Crystal; Space group; System; Theory; Remark; Result; lab value
TaNbO5; I4mm; -; SCAN; -; computed smallest valence-to-conduction band gap at the same k-point 1.691 eV; -
In3Sb; Pmm2; under biaxial strain of -3.6% in the (100) plane; DFT (PBEsol); -; average in-plane normal stress (+ tensile, − compressive) -1.036 GPa; -
CrFeBr6; -; sheet, -0.8% biaxial strain in its plane; DFT (PBEsol); not the ground state; "highest spin moment of any atom 3.754 Bohr magnetons; energy difference ΔE with respect to the unstrained lattice 0.665 meV per atom; average in-plane stress (tensile positive) -0.278 N/m"; -
Rb2KNi2O4; Cmcm; -; PBE+U; -; ΔH_f -1.28 eV atom⁻¹; -
Ge2BiSb3Te8; Cm; -; MACE-MPA-0 (machine-learned potential); -; ΔH_f -0.09 eV atom⁻¹; -
cubic BaZrO3; Pm-3m; -; GW (G0W0@PBE); -; computed band-gap energy 4.49 eV; band gap = 5.0 eV (perovskite, powder, optical spectroscopy)
CuLaC2O6; R-3; -; DFT (PBEsol); -; ΔH_f -1.81 eV atom⁻¹; -
Co2Ge; Pnma; under biaxial strain of +2% in the (010) plane; vdW-DF2; -; net magnetic moment μ 0.36 Bohr magnetons per atom; -
PdPb4; Ccce; uniaxial strain ε = -0.5% along [010]; DFT (PBEsol); -; mean atomic volume 26.8 Å³/atom; -
Al4NPAs2; Cm; +1.5% biaxial strain in the (001) plane; DFT (r2SCAN); -; "longest P–neighbour distance in the first coordination sphere 2.430 Å; strain along the (001) plane normal -1.137 %"; -
Y2LuScO6; P3m1; under biaxial strain of -0.75% in the (0001) plane; DFT (PBE); -; "energy difference ΔE with respect to the unstrained lattice 1.389 meV per atom; average in-plane normal stress (+ tensile, − compressive) -2.180 GPa"; -
MoS2; -; 2D form, in-plane strain: +2%, biaxial; DFT (PBE); -; computed smallest valence-to-conduction band gap at the same k-point 1.478 eV; -
Hf3ZrO8; I-42m; -; DFT (PBE); doubtful; hole conductivity effective mass (directional harmonic mean) 1.273 m0; -
Co2NiSi6; Fmmm; -; DFT (PBE); -; density of states within about 0.4 eV of the Fermi energy 0.262 states/eV per atom; -
Sr2MoNbO6; P4/mmm; keeping the Sr2MoVO6 lattice; DFT-LDA; -; "mean nearest-neighbour (NN) spacing 2.074 Å; mean bond length between the Nb site and its 6 nearest neighbours 1.923 Å"; -
HfTiO4; P-4m2; keeping the HfZrO4 lattice; DFT (r2SCAN); -; computed smallest valence-to-conduction band gap at the same k-point 2.621 eV; -
ZrSi4C3Ge2; R3m; P = 6 GPa; CHGNet 0.3.0 (machine-learned potential); -; mean atomic volume 13.5 Å³/atom; -
Al3Cu; Pm-3m; -; DFT (PBE); -; "theoretical density 3.972 g/cm^3; mean nearest-neighbour (NN) spacing 2.775 Å; a-axis length 3.924 Å; mean bond length between the Al site and its 12 nearest neighbours 2.775 Å"; -
rutile-type ZrO2; P4_2/mnm; -; DFT (PBEsol); -; computed smallest valence-to-conduction band gap at the same k-point 3.495 eV; ZrO2 (monoclinic, P21/c): smallest direct gap = 5.3 eV (electron energy loss spectroscopy)
HfZrO4; Cmmm; -; LAK; doubtful: it includes the strain energy of another functional's geometry; ΔH_f -3.86 eV atom⁻¹; -
SbB3N4; P-6m2; -; DFT-LDA; -; density of states within about 0.2 eV of the Fermi energy 0.297 states/eV per atom; -
TiNiAl2; Pmc2_1; keeping the TiPtAl2 lattice; vdW-DF-C09; -; density of states within about 0.2 eV of the Fermi energy 0.808 states/eV per atom; -
SnS2; I-42d; -; HSE06@PBE; -; computed band-gap energy 2.55 eV; SnS2 (P-3m1): band gap = 2.2 eV (298 K, direct)
MgZn3O4; P3m1; -; HSE06@PBE; -; computed smallest valence-to-conduction band gap at the same k-point 2.863 eV; MgZn3O4 (alloy, P63mc): band gap = 3.83 eV (film, optical absorption)
ZrNbC2; Pmmn; -; MACE-MPA-0 (machine-learned potential); -; "isotropic shear modulus μ (Hill approximation) 178.8 GPa; polycrystalline Young's modulus (Hill) 446.8 GPa; ν (Hill average) 0.249; polycrystalline longitudinal elastic wave velocity v_l 8.707 km/s; transverse sound velocity v_t of the polycrystalline aggregate 5.033 km/s; Debye temperature Θ_D from the average sound velocity 721.8 K"; Zr0.5Nb0.5C (alloy, Fm-3m): Young's modulus = 451 GPa (before irradiation)
NbMoCo6; P4/mmm; -; PET-OMat-S (machine-learned potential); without LO-TO splitting; highest Γ-point phonon frequency 246 cm⁻¹; -
Ge2Ti2Te5; P-3m1; uniaxial strain ε = +2% along [11-20]; rev-vdW-DF2; -; mean atomic volume 26.0 Å³/atom; -
LaNbO4; Pmn2_1; -; MACE-MPA-0 (machine-learned potential); -; mean atomic volume 16.3 Å³/atom; LaNbO4 (C2/c): volume = 13.95 Å³/atom (diffraction)
tetradymite-type Sb2SeTe2; -; under biaxial strain of +0.75% in the (0001) plane; DFT-LDA; -; computed band-gap energy 0.00 eV; unstrained Sb2SeTe2 (R-3m): band gap = 0.34 eV (296 K, optical transmission)
GeSiCSn; Pmm2; P = 16 GPa; DFT (PBE); -; mean atomic volume 16.1 Å³/atom; -
HgZn3S4; Pm; -; HSE06@PBE; -; computed band-gap energy 2.17 eV; -
InAl5N6; P3m1; [0001], [11-20] shear strain component = +5.4%; HSE06@PBE; -; computed band-gap energy 2.59 eV; -